- NiPtS$_{4}$ in P2/m, #10: rev-vdW-DF2 volume 17 Å³/atom
- V$_{2}$Ta$_{3}$Hf$_{2}$C$_{7}$ in R3m, #160, P$_\text{C}$ (site 3 of 7), 14.3% P substitution: mBEEF density of states within about 0.4 eV of the Fermi level 0.443 states/eV per atom
- Sn$_{2}$Cu$_{4}$Sc$_{3}$ in P31m, #157, Fe$_\text{Cu}$ (9-fold site), 1 out of 12: r2SCAN lattice constant a 6.662 Å, lattice constant c 4.181 Å, mean distance from the doped site to its 9 nearest neighbours 2.597 Å, change in volume per atom 0.316 %
- Ni4ZnO5, (001) film, about 7 Å thick ({110} on the underlying cubic axes), with Mn for the outermost Ni: PBEsol magnetic moment 1.4 μB/atom
- SnSi$_{4}$C$_{3}$Ge$_{2}$ in P3m1, #156, P$_\text{C}$ (next to 1 Si), 1 out of 9: PBEsol substitution energy 0.6 eV
- Cu2ZnGaTe4 in I-42m, Mn substituting for Cu, 1 in 8: SevenNet-0 (machine-learned potential) substitution energy -0.1 eV
- ScLiNa$_{2}$Cl$_{6}$ in R3, #146, v$_\text{Cl}$[0] (site 2 of 2), relative to the pure elements, supercell of 40 atoms: LDA (remark: doubtful: it includes the strain energy of another functional's geometry) formation energy 4.4 eV
- MoCs$_{2}$Br$_{6}$ in Fm$\bar{3}$m, #225, v$_\text{Br}$[0], 36-atom supercell: r2SCAN density of states within about 0.4 eV of the Fermi level 0.343 states/eV per atom, spin polarisation near the Fermi level 99.98 %, net spin moment of the cell 9 μB, largest spin moment on one atom 1.948 μB
- Co$_{9}$NbTa$_{2}$ in R$\bar{3}$m, #166: MACE-MPA-0 (machine-learned potential) elastic constant C44 86.51 GPa, Poisson's ratio (Hill average) 0.313, longitudinal speed of sound in a polycrystal 5.820 km/s, transverse speed of sound in a polycrystal 3.036 km/s, elastic Debye temperature 439.6 K
- PtZr$_{2}$Si$_{2}$Ge in Pmn2$_{1}$, #31: PBEsol lowest optical phonon at the zone centre (negative if imaginary) 87.89 cm⁻¹
- VIn$_{2}$O$_{5}$(001) slab in Cmcm, #63, t$_{film}$ = 5.1 Å: r2SCAN surface energy 1.3 J/m2
- hexagonal GaYO$_{3}$ in P6$_{3}$cm, #185, Mn$_\text{Ga}$, 1 out of 6: PBEsol calculated widest gap near the Fermi level 1.510 eV, calculated gap between filled and empty levels 1.510 eV
- V$_{3}$TiC$_{2}$P$_{2}$(11$\bar{2}$0) slab in P3m1, #156, t$_{film}$ = 7.6 Å: HSE06 calculated band gap 0.0 eV
- Sn$_{4}$AuPd$_{2}$(10$\bar{1}$1) slab in R$\bar{3}$m, #166, t$_{film}$ = 3.7 Å: HSE06 density of states within about 0.2 eV of the Fermi level 0.540 states/eV per atom
- TiZr$_{2}$Te$_{6}$ in C2/m, #12: r2SCAN+D3(BJ) formation energy -1.0 eV/atom
- plutonium arsenide in Fm$\bar{3}$m, #225: BEEF-vdW density of states within about 0.4 eV of the Fermi level 2.774 states/eV per atom, spin polarisation near the Fermi level 98.43 %, largest spin moment on one atom 5.037 μB [measured: ordered moment = 0.75 μB (single crystal, for Pu, neutron diffraction)]
- BiRhMg$_{2}$O$_{6}$ in R3, #146, Bi$_\text{Mg}$[0] (site 2 of 2), relative to the pure elements, supercell of 40 atoms: HSE06 (remark: doubtful: it includes the strain energy of another functional's geometry) formation energy 5.3 eV
- In$_{3}$Sc$_{2}$(110) slab in P4/m, #83, t$_{film}$ = 10.0 Å: PBEsol work function 3.5 eV
- InSbSe in Pm: rVV10 electron effective mass 0.58 m_e
- HfNi4Al3 in R-3m: vdW-DF3-opt1 density of states within about 0.4 eV of the Fermi level 0.522 states/eV per atom
- K$_{2}$HOBr(100) slab in P2$_{1}$/m, #11, t$_{film}$ = 19.0 Å: r2SCAN surface energy 0.2 J/m2
- ZrCoSi in P21/m, As substituting for Si (next to 3 Co and 6 Zr), 1 in 12: HSE06 (remark: doubtful: it includes the strain energy of another functional's geometry) substitution energy -0.4 eV
- CoFe$_{11}$B$_{4}$ in Pm, #6: r2SCAN formation energy -0.1 eV/atom
- Sc3RuGa2Al3 in P31m, Sn substituting for Ga, 1 in 6: HSE06 density of states within about 0.4 eV of the Fermi level 0.357 states/eV per atom